First-principles data

formula & symmetry & case & expt. & method & calculated Eg [eV] \\
\hline
NiLaCa2Sr & #123 & -1.5% isotropic strain within the (100) plane & - & r2SCAN+rVV10 & 0.00 \\
Ca2AsPS6 & R3 & - & - & DD-PBE0 & 3.51 \\
wurtzite CdS & - & +1% isotropic strain within the (11-20) plane & unstrained CdS (P63mc): band gap 2.42 eV (bulk) & B3PW91 & 2.23 \\
BaSr3SbBr5 & Imm2 & -0.8% biaxial strain in the (010) plane & - & HSE06 hybrid DFT & 2.06 \\
MgGeP2 & #33 & - & MgGeP2 (sphalerite, F-43m): band gap 2.0 eV & HSE06 hybrid DFT & 2.15 \\
La2InGa3Al4 & Amm2 & -0.8% uniaxial strain along [001] & - & HSE12s & 0.00 \\
C2Cl4S2 & P21/c & at 3 GPa & - & r2SCAN+D3(BJ) & 3.02 \\
SrBe2N2 & I4/mcm & - & - & MN12-SX & 3.07 \\
ZnCuPt2 & #123 & - & - & DFT (PBEsol) & 0.00 \\
monoclinic NiP2 & #15 & - & band gap 0.5 eV (monoclinic, polycrystal, thermal gap, extrapolated to 0 K, resistivity versus temperature) & r2SCAN meta-GGA & 0.51 \\
CsCl-type CuPd & - & at p = 4 GPa & CuPd (Pm-3m) at ambient pressure: band gap 0 eV (metallic, no gap) & r2SCAN meta-GGA & 0.00 \\
BSi2P & #122 & uniaxial [100] strain of +2.4%, laterally clamped & - & v2-sregTM & 0.36 \\
Sn2AgTe3 & #71 & +3% axial strain in the [010] direction & - & DFT (PBEsol) & 0.00 \\
Ga3InPSb2As & #25 & -1% axial strain in the [001] direction & - & HSE06 hybrid DFT & 0.51 \\
half-Heusler IrTaGe & - & +0.8% isotropic strain within the (110) plane & unstrained IrTaGe (cubic half-Heusler (LiAlSi-type), F-43m): band gap 1.64 eV (ceramic, 300 K, UV-vis diffuse reflectance) & HSE06 hybrid DFT & 1.61 \\
NiIr2La2 & #71 & - & - & HSE06 hybrid DFT & 0.00 \\
Ir2FeMn & #119 & - & - & HSE06 hybrid DFT & 0.00 \\
Ta3MoAs4 & C2 & - & - & DFT (PBEsol) & 0.00 \\
Zn7HgS7Se & #156 & - & - & HSE06 hybrid DFT & 1.22 \\
GaTlMg2Li2O6 & #5 & -0.75% isotropic strain within the (001) plane & - & DD-r2SCANH & 4.27 \\
SnHg2GeAs4 & #121 & - & - & HSEsol & 0.00 \\
PtTi2S4Se2 & #156 & - & - & PBEsol+DMFT & 0.00 \\
ordered Sr0.75Ca0.25Br2 & #139 & -1.5% axial strain in the [001] direction & - & GW (G0W0 from r2SCAN) & 6.27 \\
CaSnO2 & Pmmn & - & - & DD-r2SCANH & 1.39 \\
SnSe2O6 & #14 & +1.2% isotropic strain within the (100) plane & - & r2SCANh & 4.78 \\
post-perovskite SnCaO3 & - & +1% axial strain in the [100] direction & unstrained SnCaO3 (orthorhombic perovskite, Pnma): band gap 4.4 eV & GW (G0W0 from PBEsol) & 4.12 \\
ordered MgSe0.5Te0.5 & #156 & -1% isotropic strain within the (0001) plane & - & QSGW & 3.69 \\
PbLi3 & #225 & at p = 3 GPa & - & BEEF-vdW & 0.00 \\
CoRuVSi3 & #160 & +2% isotropic strain within the (0001) plane & - & N12 & 0.00 \\
Pb2Sn2SeTe3 & R3m & +1% biaxial strain in the (0001) plane & - & rev-vdW-DF2 & 0.21 \\
TiMnF6 & #2 & - & - & GW (G0W0 from r2SCAN) & 4.57 \\
Y6TeO12 & #148 & - & - & LDA+U & 2.83 \\